{"compound": "RhTe2", "space_group": "R-3m", "method": "vdW-DF-cx", "mean atomic volume [Å³/atom]": 25, "measured": "RhTe2 (Pa-3): volume 22.27 Å³/atom (diffraction)"}
{"compound": "half-Heusler BiRhHf", "method": "r2SCAN+rVV10", "mean atomic volume [Å³/atom]": 21}
{"compound": "GaBi2S4", "space_group": "P-4m2", "method": "r2SCAN+rVV10", "mean atomic volume [Å³/atom]": 25}
{"compound": "FeCoNi6", "space_group": "Fm-3m", "method": "DFT (r2SCAN)", "mean atomic volume [Å³/atom]": 11}